Calculated properties

crystal, symmetry, case, expt., theory, remark, result
B1 CsF, -, "(110) surface, thickness t = 12.6 Å", -, DFT (PBEsol), -, EA 0.7 eV
Nb4C2PS, P-6m2, "(11-20) surface, 6.6 Å film", -, r2SCAN meta-GGA, -, work function φ 4.1 eV
ordered Ge0.75Si0.25, R-3m, -, -, r2SCAN meta-GGA, -, calculated max. energy gap near EF 0.528 eV; calculated occupied-unoccupied gap 0.528 eV
orthorhombic NiGe, Pnma, -, -, DFT (PBE), -, DOS within ~0.4 eV of EF 0.339 states/eV per atom
InBAl2Sb4, Pmm2, "neutral Sb-site vacancy (V_Sb) (next to 2 Al and 2 B), simulation box of 32 atoms", -, revPBE+D3(BJ), -, DOS within ~0.4 eV of EF 0.161 states/eV per atom
Si4C3Ge, Amm2, "Sn substituting for Ge, 1 in 4", -, r2SCAN+D3(BJ)-ATM, -, substitution energy E_sub 2.3 eV
IrRh2, P-3m1, "(11-20) surface, 4.1 Å film", -, MACE-MPA-0 (machine-learned potential), -, specific surface energy 2.5 J m⁻²
W3O8, Cmmm, -, -, DFT (PBE), -, DOS within ~0.4 eV of EF 0.328 states/eV per atom
C40 VSi2, -, "(0001) surface, thickness t = 8.5 Å", VSi2 (P6422): work function = 4.63 eV (photoemission in ultrahigh vacuum), DFT (PBEsol), -, work function φ 4.1 eV
MgSnO2, P21/m, -, -, DFT (PBEsol), -, lattice parameter a 4.979 Å; lattice parameter b 3.517 Å; c-axis lattice parameter 7.456 Å; density 4.571 g/cm3; average nearest-neighbor distance 2.035 Å; angle β between the conventional lattice vectors a and c 103.1 degrees
CrB-type CaSi, -, "(001) surface, thickness t = 3.9 Å", -, DFT (PBE), doubtful: it includes the strain energy of another functional's geometry, specific surface energy 0.8 J m⁻²
ordered AlAs0.5Sb0.5, P3m1, "(11-20) surface, thickness t = 8.4 Å", -, PBE0@PBE, -, calculated band-gap energy 2.5 eV